DFT results

According to r2SCAN+rVV10 shifted to the HSE06 gap, strontium bromoiodide (SrIBr) in C2/m has a refractive index at long wavelengths of 1.81, an electronic permittivity of 3.27, a refractive index at 589 nm of 1.85, a birefringence at long wavelengths of 0.030, a birefringence at 589 nm of 0.033 and a Abbe number of 28.
According to r2SCAN+U shifted to the HSE06 gap, orthorhombic perovskite CeLuO$_{3}$ has a refractive index at long wavelengths of 1.96, an electronic permittivity of 3.83, a refractive index at 589 nm of 1.99, a birefringence at long wavelengths of 0.040, a birefringence at 589 nm of 0.042 and a Abbe number of 51.
At the r2SCAN+rVV10 shifted to the HSE06 gap level, Cs$_{2}$KPmCl$_{6}$ in P2$_{1}$/c shows a refractive index at long wavelengths of 1.63, an electronic permittivity of 2.66, a refractive index at 589 nm of 1.65, a birefringence at long wavelengths of 0.004, a birefringence at 589 nm of 0.004 and a Abbe number of 44.
At the r2SCAN+rVV10 shifted to the HSE06 gap level, Cs$_{2}$IBr$_{7}$ in I4/mmm shows a refractive index at long wavelengths of 2.46, an electronic permittivity of 6.07, a refractive index at 589 nm of 3.34, a birefringence at long wavelengths of 0.010, a birefringence at 589 nm of 0.137 and an onset of direct absorption at 1 per μm of 2.31 eV.
At the r2SCAN shifted to the HSE06 gap level, Ca$_{2}$CuRuO$_{6}$ in C2 shows a refractive index at long wavelengths of 3.33, an electronic permittivity of 11.1, a refractive index at 589 nm of 2.59, a birefringence at long wavelengths of 0.089, a birefringence at 589 nm of 0.954 and an onset of direct absorption at 1 per μm of 1.42 eV.
According to r2SCAN shifted to the HSE06 gap, Dy2MoO6 in C2/c has a refractive index at long wavelengths of 2.14, an electronic permittivity of 4.57, a refractive index at 589 nm of 2.20, a birefringence at long wavelengths of 0.102, a birefringence at 589 nm of 0.117 and a Abbe number of 25.
At the r2SCAN+rVV10 shifted to the HSE06 gap level, Mg$_{2}$PoSe in I$\bar{4}$2d shows a refractive index at long wavelengths of 2.33, an electronic permittivity of 5.44, a refractive index at 589 nm of 2.52, a birefringence at long wavelengths of 0.002, a birefringence at 589 nm of 0.027 and an onset of direct absorption at 1 per μm of 2.51 eV.
According to r2SCAN+rVV10 shifted to the HSE06 gap, NaTaOCl$_{4}$ in C2 has a refractive index at long wavelengths of 1.95, an electronic permittivity of 3.79, a refractive index at 589 nm of 2.02, a birefringence at long wavelengths of 0.056, a birefringence at 589 nm of 0.065 and a Abbe number of 18.
According to r2SCAN+U+rVV10 shifted to the HSE06 gap, cobalt(IV) oxide (CoO$_{2}$) in C2/m has a refractive index at long wavelengths of 2.83, an electronic permittivity of 8.04, a refractive index at 589 nm of 3.18, a birefringence at long wavelengths of 0.696, a birefringence at 589 nm of 0.882 and an onset of direct absorption at 1 per μm of 2.83 eV.
According to r2SCAN shifted to the HSE06 gap, Ba$_{2}$VN$_{3}$ in Cmce has a refractive index at long wavelengths of 2.53, an electronic permittivity of 6.42, a refractive index at 589 nm of 2.78, a birefringence at long wavelengths of 0.084, a birefringence at 589 nm of 0.051 and an onset of direct absorption at 1 per μm of 2.62 eV.
According to r2SCAN+rVV10 shifted to the HSE06 gap, C7H10O4S2 in Cc has a refractive index at long wavelengths of 1.70, an electronic permittivity of 2.88, a refractive index at 589 nm of 1.72, a birefringence at long wavelengths of 0.030, a birefringence at 589 nm of 0.032 and a Abbe number of 38.
At the r2SCAN+rVV10 shifted to the HSE06 gap level, Rb2Yb2SbAs in P4mm shows a refractive index at long wavelengths of 2.54, an electronic permittivity of 6.47, a refractive index at 589 nm of 3.02, a birefringence at long wavelengths of 0.103, a birefringence at 589 nm of 0.297 and an onset of direct absorption at 1 per μm of 1.68 eV.
At the r2SCAN shifted to the HSE06 gap level, Pr2Cu2O5 in Pbam shows a refractive index at long wavelengths of 2.39, an electronic permittivity of 5.71, a refractive index at 589 nm of 2.55, a birefringence at long wavelengths of 0.291, a birefringence at 589 nm of 0.400 and a Abbe number of 9.9.
According to r2SCAN+rVV10 shifted to the HSE06 gap, LiI$_{2}$Br in P1 has a refractive index at long wavelengths of 2.45, an electronic permittivity of 6.02, a refractive index at 589 nm of 2.92, a birefringence at long wavelengths of 1.267, a birefringence at 589 nm of 1.978 and an onset of direct absorption at 1 per μm of 2.42 eV.
According to r2SCAN+rVV10 shifted to the HSE06 gap, MoTe2 in P-6m2 has a refractive index at long wavelengths of 3.84, an electronic permittivity of 14.8, a refractive index at 589 nm of 4.74, a birefringence at long wavelengths of 0.829, a birefringence at 589 nm of 0.887 and an onset of direct absorption at 1 per μm of 1.44 eV. As measured, MoTe2 (2H, P63/mmc) has a refractive index of 4.84 (at 1550 nm, in the basal plane, spectroscopic ellipsometry) and an electronic permittivity of 20.3 (in the basal plane, infrared reflectivity). As measured, MoTe2 (P63/mmc) has a size of the birefringence of 1.54 (roughly, negative, for light of 1,550 nm, by spectroscopic ellipsometry, on exfoliated multilayer flakes).
At the r2SCAN shifted to the HSE06 gap level, NaBa$_{2}$TcN$_{4}$ in Pmmn shows a refractive index at long wavelengths of 2.34, an electronic permittivity of 5.50, a refractive index at 589 nm of 2.51, a birefringence at long wavelengths of 0.073, a birefringence at 589 nm of 0.127 and an onset of direct absorption at 1 per μm of 2.36 eV.
According to r2SCAN shifted to the HSE06 gap, KBeScF$_{6}$ in P2$_{1}$/m has a refractive index at long wavelengths of 1.47, an electronic permittivity of 2.17, a refractive index at 589 nm of 1.48, a birefringence at long wavelengths of 0.022, a birefringence at 589 nm of 0.023 and a Abbe number of 96.
At the r2SCAN shifted to the HSE06 gap level, indium trinitrate (In(NO$_{3}$)$_{3}$) in Cc shows a refractive index at long wavelengths of 1.58, an electronic permittivity of 2.49, a refractive index at 589 nm of 1.60, a birefringence at long wavelengths of 0.043, a birefringence at 589 nm of 0.047 and a Abbe number of 36.
According to r2SCAN+rVV10 shifted to the HSE06 gap, B2 barium monoselenide has a refractive index at long wavelengths of 2.45, an electronic permittivity of 6.01, a refractive index at 589 nm of 2.71, an onset of direct absorption at 1 per μm of 2.25 eV, a theoretical onset above band gap of 0.20 eV and an onset of direct absorption at 10 per μm of 2.91 eV. Experiment gives BaSe (B1, Fm-3m) a refractive index of 2.268 (at 589 nm). Experiment gives BaSe (rock-salt, Fm-3m) an electronic permittivity of 4.97.
According to r2SCAN shifted to the HSE06 gap + SOC, dicesium uranyl tetrabromide (Cs$_{2}$UO$_{2}$Br$_{4}$) in P2$_{1}$/c has a refractive index at long wavelengths of 1.78, an electronic permittivity of 3.16, a refractive index at 589 nm of 1.83, a birefringence at long wavelengths of 0.042, a birefringence at 589 nm of 0.065 and a Abbe number of 17.
At the r2SCAN shifted to the HSE06 gap level, AgGa$_{2}$O$_{2}$(PO$_{4}$) in C2/c shows a refractive index at long wavelengths of 1.73, an electronic permittivity of 2.98, a refractive index at 589 nm of 1.75, a birefringence at long wavelengths of 0.016, a birefringence at 589 nm of 0.016 and a Abbe number of 53.
At the r2SCAN+U shifted to the HSE06 gap level, KFe$_{2}$Mo$_{2}$O$_{10}$H$_{3}$ in C2/m shows a refractive index at long wavelengths of 1.96, an electronic permittivity of 3.85, a refractive index at 589 nm of 2.03, a birefringence at long wavelengths of 0.104, a birefringence at 589 nm of 0.120 and an onset of direct absorption at 1 per μm of 2.83 eV.
According to r2SCAN shifted to the HSE06 gap, Cs3PbCd2F9 in P-3m1 has a refractive index at long wavelengths of 1.62, an electronic permittivity of 2.62, a refractive index at 589 nm of 1.64, a birefringence at long wavelengths of 0.002, a birefringence at 589 nm of 0.002 and a Abbe number of 46.
According to r2SCAN shifted to the HSE06 gap, Cu$_{2}$CdSnSe$_{2}$S$_{2}$ in Fmm2 has a refractive index at long wavelengths of 3.02, an electronic permittivity of 9.12, a refractive index at 589 nm of 3.30, a birefringence at long wavelengths of 0.210, a birefringence at 589 nm of 0.320 and an onset of direct absorption at 1 per μm of 0.89 eV.
According to r2SCAN+rVV10 shifted to the HSE06 gap, C$_{28}$H$_{24}$N$_{2}$O$_{2}$S in C2 has a refractive index at long wavelengths of 1.79, an electronic permittivity of 3.21, a refractive index at 589 nm of 1.84, a birefringence at long wavelengths of 0.075, a birefringence at 589 nm of 0.080 and a Abbe number of 24.
According to r2SCAN shifted to the HSE06 gap, Tl$_{2}$Zn(H$_{2}$P$_{2}$O$_{7}$)$_{2}$·2H$_{2}$O in P$\bar{1}$ has a refractive index at long wavelengths of 1.64, an electronic permittivity of 2.70, a refractive index at 589 nm of 1.66, a birefringence at long wavelengths of 0.032, a birefringence at 589 nm of 0.032 and a Abbe number of 51.
According to r2SCAN+rVV10 shifted to the HSE06 gap, Na$_{2}$PbPuCl$_{8}$ in P2/m has a refractive index at long wavelengths of 1.88, an electronic permittivity of 3.54, a refractive index at 589 nm of 1.89, a birefringence at long wavelengths of 0.113, a birefringence at 589 nm of 0.156 and an onset of direct absorption at 1 per μm of 1.49 eV.
At the r2SCAN shifted to the HSE06 gap level, KGaAsH in P3m1 shows a refractive index at long wavelengths of 2.58, an electronic permittivity of 6.63, a refractive index at 589 nm of 3.02, a birefringence at long wavelengths of 0.506, a birefringence at 589 nm of 0.888 and an onset of direct absorption at 1 per μm of 1.91 eV.
According to r2SCAN+U shifted to the HSE06 gap, V$_{4}$O$_{5}$F$_{7}$ in P1 has a refractive index at long wavelengths of 2.00, an electronic permittivity of 3.98, a refractive index at 589 nm of 2.11, a birefringence at long wavelengths of 0.251, a birefringence at 589 nm of 0.313 and an onset of direct absorption at 1 per μm of 2.81 eV.
According to r2SCAN+rVV10 shifted to the HSE06 gap, Fr$_{4}$I$_{3}$Cl in Cmmm has a refractive index at long wavelengths of 1.70, an electronic permittivity of 2.90, a refractive index at 589 nm of 1.74, a birefringence at long wavelengths of 0.004, a birefringence at 589 nm of 0.004 and a Abbe number of 29.
According to r2SCAN shifted to the HSE06 gap, Fr$_{2}$Ga$_{2}$Sb$_{2}$O$_{7}$ in P$\bar{3}$m1 has a refractive index at long wavelengths of 1.80, an electronic permittivity of 3.25, a refractive index at 589 nm of 1.84, a birefringence at long wavelengths of 0.050, a birefringence at 589 nm of 0.061 and a Abbe number of 28.
At the r2SCAN shifted to the HSE06 gap level, Na$_{3}$CuTi$_{2}$S$_{6}$ in C2/m shows a refractive index at long wavelengths of 3.24, an electronic permittivity of 10.5, a refractive index at 589 nm of 2.64, a birefringence at long wavelengths of 0.981, a birefringence at 589 nm of 0.234 and an onset of direct absorption at 1 per μm of 1.21 eV.